First-principles data

According to SevenNet-0 (machine-learned potential), VCo2NiSi2 (space group Pmc21) has a mean atomic volume of 11.7 Å^3/atom.
At the r2SCAN level, Co (space group Im$\bar{3}$m, no. 229) shows a total magnetic moment per atom of 1.92 μ_B/atom. In the lab, it shows a saturation moment per atom of 1.41 μB (bcc).
According to HSE06, In$_{2}$ScAlO$_{6}$ (space group P4/mmm, no. 123) has a calculated band gap E$_{g}$ of 0.00 eV.
According to vdW-DF-cx, SnV4Ge5 (space group Imm2) has a DOS near E$_{F}$ (about ±0.2 eV) of 0.754 states/eV per atom.
According to PBE, CoNiO$_{2}$ (space group R$\bar{3}$m, no. 166) (+2.4% (11$\bar{2}$0) biaxial strain, out-of-plane dimension fixed) has a DOS near E$_{F}$ (about ±0.2 eV) of 0.693 states/eV per atom, an average band velocity magnitude at E$_{F}$ of 1.191 10⁵ m/s, a DOS spin polarization near E$_{F}$ of -99.85 %, a largest atomic spin magnetic moment of 2.403 Bohr magnetons and a mean in-plane stress σ$_{∥}$ (positive = tensile) of 9.500 GPa.
At the PBEsol level, Sb$_{2}$WO$_{6}$ (space group Aea2, no. 41) ((010) plane strained biaxially by +3%) shows a length of lattice vector a of 5.474 Å, a unit-cell parameter b of 16.20 Å, a c lattice constant of 5.583 Å, a mass density of 7.020 g/cm³, a mean NN distance of 1.929 Å and a shortest Sb nearest-neighbour distance of 2.040 Å. As measured, unstrained Sb2WO6 (tungstibite, P21212) has a density of 6.9 g/cm³ (single crystal).
At the WC level, Al$_{2}$CS (space group R3m, no. 160) shows an electron effective mass of 0.33 m_e.
According to PBE, PdAu4Cu3Sn4 (space group C2/m) (-3.6% uniaxial strain along [001]) has a DOS near E$_{F}$ (about ±0.4 eV) of 0.340 states/eV per atom.
At the revPBE level, Pd$_{2}$Co$_{3}$ (space group R$\bar{3}$m, no. 166) shows a DOS near E$_{F}$ (about ±0.2 eV) of 0.938 states/eV per atom, a DOS spin polarization near E$_{F}$ of -67.91 % and a largest atomic spin magnetic moment of 1.980 Bohr magnetons.
At the PBE level, GdGa$_{3}$O$_{6}$ (space group R3, no. 146) shows a mean atomic volume of 11.2 Å^3/atom.
At the PBE+D3(BJ) level, WMoSe2Te2 (space group Pm) (+1.8% shear strain between [100] and [010]) shows a calculated band gap E$_{g}$ of 0.00 eV.
At the HSE06@PBE level, BaSrOTe (space group P4/mmm, no. 123) shows a calculated minimum direct band gap of 2.727 eV.
At the PET-OMat-S (machine-learned potential) level, Cd$_{4}$CuGaO$_{6}$ (space group P2/m, no. 10) shows a mean atomic volume of 12.9 Å^3/atom.
According to PBE, fluorite HfH$_{2}$ (space group Fm$\bar{3}$m, no. 225) (remark: doubtful) has a lowest q = 0 optical phonon frequency ν$_{opt}$ (minus sign if imaginary) of 1050 1/cm.
At the PBEsol level, zinc-blende AlN (uniaxial strain ε = +2.4% along [111]) shows a length of lattice vector a of 4.403 Å, a mass density of 3.191 g/cm³, a mean NN distance of 1.901 Å, a shortest N nearest-neighbour distance of 1.901 Å, a maximum distance from N to its first-shell neighbors of 1.923 Å and a mean ε$_{trans}$ of -0.339 %. In the lab, unstrained AlN (wurtzite, P63mc) shows a density of 3.26 g/cm³ (300 K). In the lab, unstrained AlN (zincblende, F-43m) shows a = 4.38 Å (metastable polytype).
At the SevenNet-l3i5 (machine-learned potential) level, ordered SrIn$_{0.8}$Al$_{0.2}$ (space group P4/mmm, no. 123) (remark: without LO-TO splitting) shows a maximum zone-center phonon frequency (no LO-TO splitting) of 143 1/cm.
According to PET-OMat-S (machine-learned potential), ordered Mg$_{0.5}$Hg$_{0.5}$Se$_{0.5}$Te$_{0.5}$ (space group R3m, no. 160) (remark: without LO-TO splitting) has a maximum zone-center phonon frequency (no LO-TO splitting) of 231 1/cm.
At the PET-OMat-S (machine-learned potential) level, LuLaRu$_{6}$Sn$_{4}$ (space group P6/mmm, no. 191) (at a pressure of 3 GPa) shows a mean atomic volume of 19.5 Å^3/atom.
At the r2SCAN level, AgCu$_{3}$O$_{2}$ (space group Cmce, no. 64) ((001) plane strained biaxially by +2%) shows an orientationally averaged effective hole mass (harmonic average) of 0.505 m_e, an energy relative to the unstrained structure of 0.893 meV per atom and a mean in-plane stress σ$_{∥}$ (positive = tensile) of 0.532 GPa.
At the PBEsol level, Sc$_{2}$ZnSiO$_{6}$ (space group P2$_{1}$/c, no. 14) ([100]–[010] shear strain: +1.5%) shows a mean NN distance of 1.870 Å, a shortest O nearest-neighbour distance of 1.766 Å and a maximum distance from O to its first-shell neighbors of 1.820 Å.
According to LDA, BP (space group P6$_{3}$mc, no. 186) (at a pressure of 10 GPa) has a static dielectric constant ε$_{0}$ of 9.4. In the lab, BP (phase not stated) at ambient pressure shows a static permittivity of 11 (zero frequency).
At the PBE level, Ni3TeO6 (space group R3) (spins alternating (10-10) planes) shows a calculated band gap E$_{g}$ of 0.81 eV. Experimentally, Ni3TeO6 (R3) has a band gap of 2.6 eV (single crystal, optical transmittance).
At the PBE level, rock-salt LiCl (space group Fm-3m) shows a mean atomic volume of 17.1 Å^3/atom. Experiment gives LiCl (Fm-3m) a volume of 17.00 Å³/atom (diffraction).
At the vdW-DF-cx level, ordered InP$_{0.5}$Sb$_{0.5}$ (space group R3m, no. 160) ([0001] axis strained by +1.5%, remaining dimensions unchanged) shows a DOS near E$_{F}$ (about ±0.2 eV) of 0.053 states/eV per atom, an energy relative to the unstrained structure of 1.982 meV per atom and an axial stress under uniaxial loading (tensile positive) of 1.354 GPa.